{"formula": "orthorhombic Al3W2", "sg": "Fmmm", "xc": "DFT (PBE)", "theoretical band gap [eV]": 0.0}
{"formula": "CuAu-I ordered As2GaIn", "sg": "P-4m2", "xc": "DFT (PBE)", "bulk modulus [GPa]": 55}
{"formula": "cubic ZnO (zinc oxide)", "sg": "F-43m", "case": "(111) biaxial strain, ε = +1.5%", "experimental value": "unstrained ZnO (wurtzite, P63mc): hole mass = 0.59 m_e (single value)", "xc": "DFT-LDA", "hole mass (harmonic mean over directions) [m_e]": 0.384, "energy relative to the unstrained cell [meV/atom]": 4.093, "mean in-plane stress, positive in tension [GPa]": 3.780}
{"formula": "PdPtSe2S2", "case": "sheet, +0.75% uniaxial strain along a shortest lattice vector", "xc": "PET-OMAD-S+D3(BJ) (machine-learned potential)", "remark": "without LO-TO splitting", "highest zone-center phonon [cm⁻¹]": 426}
{"formula": "trigonal CuMgO6Zn4", "sg": "P3m1", "case": "(0001) biaxial strain, ε = -1.5%", "xc": "DFT (PBE)", "volume [Å³ per atom]": 12}
{"formula": "cubic Pb2ZrTiO6 (PZT 50/50)", "sg": "Fm-3m", "xc": "rSCAN", "remark": "doubtful: it includes the strain energy of another functional's geometry", "formation energy [eV per atom]": -2.7}
{"formula": "monoclinic Bi2SSb2Se3Te2", "sg": "Pm", "case": "shear strain of +1.5% between the [100] and [010] directions", "xc": "HSE06@PBE", "theoretical smallest direct gap [eV]": 0.917}
{"formula": "orthorhombic AsNb2P", "sg": "Imm2", "case": "shear strain of +3.6% between the [100] and [010] directions", "xc": "DFT (PBE)", "energy relative to the unstrained cell [meV/atom]": 11.88, "shear stress [GPa]": 6.266}
{"formula": "orthorhombic Ge4MgO10Zn", "sg": "Amm2", "xc": "DFT (PBE)", "formation energy [eV per atom]": -1.7}
{"formula": "monoclinic In3Sb3Se4Te5", "sg": "Cm", "xc": "PET-OMat-S+D3(BJ) (machine-learned potential)", "formation energy [eV per atom]": -0.3}
{"formula": "Ba2NaRuO6", "sg": "Fm-3m", "xc": "DFT (PBE)", "lowest optical phonon at the zone centre (negative if imaginary) [cm⁻¹]": -71.32}
{"formula": "WSe3", "sg": "P4/nmm", "xc": "DFT-LDA", "remark": "doubtful", "density of states within about 0.2 eV of the Fermi level [states/eV per atom]": 0.367}
{"formula": "orthorhombic AlInN4Sc2", "sg": "Cmmm", "xc": "LAK", "remark": "doubtful", "electron effective mass [electron masses]": 0.37}
{"formula": "Ca2HgSb", "sg": "Fm-3m", "case": "+2% biaxial strain in the (111) plane", "xc": "DFT-LDA", "remark": "doubtful", "energy relative to the unstrained cell [meV/atom]": 5.619}
{"formula": "BaPbSn2O6", "sg": "P4/mmm", "xc": "DFT-LDA", "theoretical band gap [eV]": 1.0}
{"formula": "AlCZr2 MAX phase", "sg": "P63/mmc", "case": "-1% uniaxial strain parallel to [0001]", "xc": "DFT (PBEsol)", "density of states within about 0.2 eV of the Fermi level [states/eV per atom]": 0.342, "energy relative to the unstrained cell [meV/atom]": 1.150, "uniaxial stress, positive in tension [GPa]": -2.082}
{"formula": "hexagonal Ga3In2Sc3", "sg": "P-6m2", "xc": "DFT-LDA", "lattice constant a [Å]": 6.309, "lattice constant c [Å]": 4.580, "density [g/cm³]": 6.035, "mean distance to the nearest neighbour [Å]": 2.869, "shortest distance from In to its first shell of neighbours [Å]": 2.944, "longest distance from In to its first shell of neighbours [Å]": 3.161}
{"formula": "rhombohedral InN5Sc4", "sg": "R-3m", "xc": "DFT (PBEsol)", "lattice constant a [Å]": 3.193, "lattice constant c [Å]": 38.78, "density [g/cm³]": 5.306, "mean distance to the nearest neighbour [Å]": 2.241}
{"formula": "Co3Ni2Si10", "sg": "C2/m", "xc": "DFT (PBEsol)", "elastic Debye temperature [K]": 578.5}
{"formula": "orthorhombic BiLiSe6Zr2", "sg": "Pmm2", "case": "under 1.5 GPa pressure", "xc": "DFT (PBEsol)", "theoretical band gap [eV]": 0.3}
{"formula": "rock-salt VN", "sg": "Fm-3m", "xc": "DFT (r2SCAN)", "density of states within about 0.2 eV of the Fermi level [states/eV per atom]": 0.810, "mean Fermi velocity [10⁵ m/s]": 4.434}
{"formula": "orthorhombic Si4Ti3Zr", "sg": "Pmmm", "case": "+2% uniaxial strain parallel to [100]", "xc": "DFT (PBEsol)", "longest distance from Ti to its first shell of neighbours [Å]": 2.888, "mean transverse strain [%]": -0.793}
{"formula": "trigonal N3Sc2Y", "sg": "P-3m1", "case": "(0001) biaxial strain, ε = -2.4%", "xc": "DFT (PBE)", "lowest optical phonon at the zone centre (negative if imaginary) [cm⁻¹]": 150.1}
{"formula": "MoSSe", "sg": "P-6m2", "xc": "DFT (PBEsol)", "remark": "doubtful: it includes the strain energy of another functional's geometry", "formation energy [eV per atom]": -0.8}
{"formula": "t-tellurium", "experimental value": "volume = 33.94 Å³/atom (diffraction)", "xc": "PBEsol+D4", "volume [Å³ per atom]": 31}
{"formula": "RbKAl2F8", "sg": "Cmmm", "xc": "rVV10", "remark": "doubtful", "hole mass (harmonic mean over directions) [m_e]": 3.229}
{"formula": "HfZrGe2O8", "sg": "I-4", "case": "+1% biaxial strain in the (100) plane", "xc": "DFT (PBE)", "remark": "doubtful", "electron effective mass [electron masses]": 0.79}
{"formula": "monoclinic ScAlO3 (scandium aluminate)", "sg": "Cm", "xc": "DFT (PBEsol)", "hole mass (harmonic mean over directions) [m_e]": 3.247}
{"formula": "Li2InPb", "sg": "P63/mmc", "xc": "WC", "density of states within about 0.2 eV of the Fermi level [states/eV per atom]": 0.431}
{"formula": "orthorhombic Si8TaTi2Zr", "sg": "Amm2", "xc": "DFT (r2SCAN)", "density of states within about 0.4 eV of the Fermi level [states/eV per atom]": 0.323}
{"formula": "trigonal Co2NiSi3V3", "sg": "P3m1", "case": "+0.8% uniaxial strain parallel to [1-100]", "xc": "DFT (PBE)", "volume [Å³ per atom]": 14}
{"formula": "rhombohedral Cr3FeS8", "sg": "R-3", "xc": "MACE-MPA-0 (machine-learned potential)", "volume [Å³ per atom]": 15}